Computed values

Crystal  Symmetry  Case  Functional  Remark  Result  measured
Fe9Co7  Pm-3m  -  PBE  -  density of states within about 0.4 eV of the Fermi level 0.599 states/eV per atom; spin polarisation near the Fermi level -42.78 %; largest spin moment on one atom 2.795 μB  -
In5PAs4  I-4m2  -  r²SCAN  doubtful: the gap is so narrow that the bands may be crossed or inverted  computed smallest direct gap 0.045 eV  -
TaMoSe4  C2/m  sheet, 1 layer  optB88-vdW  -  work function 5.56 eV  -
SnGeSSe3  Cm, #8  nanosheet, 2-layer  revPBE+D3(BJ)  doubtful  ionization energy 5.89 eV  -
In3Ga3Se4Te2  Cm, #8  -  PET-MAD-S 1.6+D3(BJ) (machine-learned potential)  -  lowest optical phonon at the zone centre (negative if imaginary) 40.61 cm⁻¹  -
silver subfluoride (Ag2F)  P-3m1, #164  (11-20) surface plane, 7.6 Å thick layer  PBE  -  surface energy 0.58 J/m²  -
Zn3CdSe2STe  Pmm2, #25  -  HSE06+D3(BJ)  -  computed band gap 1.87 eV  -
TaNiAl2  I-4m2, #119  -  PBE  -  lattice constant a 3.808 Å; lattice constant c 8.168 Å; density 8.234 g/cm³; mean distance to the nearest neighbour 2.692 Å; shortest distance between two atoms 2.692 Å  -
PtNi3Al4  R3, #146  gallium substitutional on aluminum (next to 6 Al, 6 Ni and 1 Pt), x_Ga = 25%  PBEsol  -  lattice constant a 6.589 Å; lattice constant c 8.108 Å; mean distance from the doped site to its 13 nearest neighbours 2.687 Å; change in volume per atom 0.215 %  -
Te(100) surface  Cmmm, #65  4.5 Å thick layer  PBEsol  -  surface energy 0.48 J/m²  -
D011 NiAl3(010) surface  -  11.0 Å thick layer  r²SCAN  -  density of states within about 0.2 eV of the Fermi level 0.312 states/eV per atom  -
RbAuBr3  C2/m, #12  -  PBEsol  -  formation energy -0.98 eV per atom  -
1T-PtSSe  -  nanosheet, 4-layer  PBE  doubtful  work function 5.55 eV  -
GeSi3C3Sn(11-20) surface  R3m, #160  6.7 Å thick layer  PBEsol  -  electron affinity 4.35 eV  -
WMoAl10  P312, #149  neutral aluminum vacancy (site 2 of 5), vs. pure elements, 36 atoms/cell  PBE  -  formation energy 1.81 eV  -
NbAl12  Im-3, #204  neutral aluminum vacancy, 26-atom host supercell, Al-rich regime  PET-OMat-S (machine-learned potential)  -  formation energy 1.47 eV  -
LaB6  Pm-3m, #221  carbon substitutional on boron, 1 of 24 replaced  PBEsol  -  lattice constant a 4.115 Å; mean distance from the doped site to its 5 nearest neighbours 1.676 Å; change in volume per atom -1.222 %  -
BaCaGa4O8  Imm2  Cl substituting for O (site 1 of 3), 12.5% Cl  mBJ  -  computed widest gap near the Fermi level 4.324 eV; computed gap between filled and empty levels 0.000 eV  -
InGa3Sb4(11-20) surface  R3m, #160  4.5 Å thick layer  LDA  -  electron affinity 3.93 eV  -
GaAl  Pm, #6  neutral gallium vacancy (next to 5 Al and 7 Ga), 32-atom supercell  PBE+D3  -  density of states within about 0.4 eV of the Fermi level 0.366 states/eV per atom  -
Cs2ZrPAs(100) surface  Immm, #71  10.4 Å thick layer  PBE  -  surface energy 0.20 J/m²  -
Sb2Te3  -  sheet  PBE  -  lattice constant a 4.314 Å; height between the outermost atoms 7.406 Å  -
NbN  -  (11-20) slab, thickness ~9 Å, Sc replacing the outermost Nb atoms  PBEsol  -  mean distance to the nearest neighbour 2.141 Å; height between the outermost atoms 7.319 Å; distance from a replaced site to the nearest atom of the rest of the film 2.056 Å  -
Si7C  P-43m, #215  -  WC  -  density of states within about 0.4 eV of the Fermi level 0.096 states/eV per atom; shear modulus (Hill average) 70.25 GPa; Young's modulus (Hill average) 173.1 GPa; energy of mixing from C and Si in the Fd-3m structure 169.8 meV/atom; Poisson's ratio (Hill average) 0.232; Vickers hardness (empirical estimate) 10.61 GPa  -
orthorhombic Cd2SnO4(010) surface  -  14.9 Å thick layer  PBEsol  -  ionization energy 5.94 eV  -
Cd2SSe  Pm, #6  bismuth substitutional on selenium (site 2 of 4), 1 of 8 replaced  PBE+D3  doubtful  net spin moment of the cell 0.073 μB; largest spin moment on one atom 0.035 μB  -
Mo4SeS7  Cm, #8  neutral sulfur vacancy (site 4 of 7), 24-atom supercell  PBE+D3(BJ)  -  mean outward shift of the defect site's first shell of neighbours -0.029 Å; largest shift of a host atom 0.042 Å  -
Cs3SrPb2Cl9  P-3m1, #164  -  AM05  doubtful: it includes the strain energy of another functional's geometry  energy of mixing from CsPbCl3 and CsSrCl3 in the Pm-3m structure 5.033 meV/atom  -
ZrTiN(100) surface  Pmn2_1, #31  6.3 Å thick layer  LDA  -  surface energy 2.69 J/m²  -
Sn3SeTe2(11-20) surface  P-3m1, #164  6.7 Å thick layer  PBE  -  mean distance to the nearest neighbour 3.021 Å; distance between the film's outermost nuclei 4.362 Å; shortest distance between two atoms 2.891 Å  -
BiSbS3  Cm, #8  nanosheet, layer count 1  r²SCAN+D3(BJ)  -  computed band gap 1.51 eV  -
2H-WSSe  P63mc  sheet, 1 layer  PBE  -  computed band gap 1.82 eV  WSSe (P3m1): optical gap 1.89 eV (film, 1 layer, 4 K, reflectance contrast and photoluminescence)